Calculated properties

Task: estimate the PBE result for SrFe2SnO6 (P4/mmm).
Answer: DOS spin polarization near EF -1.96 % and largest local spin magnetic moment μ_spin 2.845 μ_B

Task: estimate the PBE result for LiFe2CuO6 (R32) (on the lattice of LiOs2CuO6) (remark: doubtful).
Answer: DOS spin polarization near EF 33.62 %

Q: What does PBEsol give for CdVO3 (P4mm) (remark: doubtful)?
A: The DOS spin polarization near EF is 43.16 %.

Q: What does PBEsol give for LuVO3 (lutetium vanadium oxide) (Pm-3m, #221) (remark: doubtful)?
A: The DOS spin polarization near EF is 19.47 % and the largest local spin magnetic moment μ_spin is 0.337 μ_B.
Experiment gives LuVO3 (Pnma) an ordered moment of 1.2 μB (single crystal, for V, single-crystal neutron diffraction and spherical neutron polarimetry).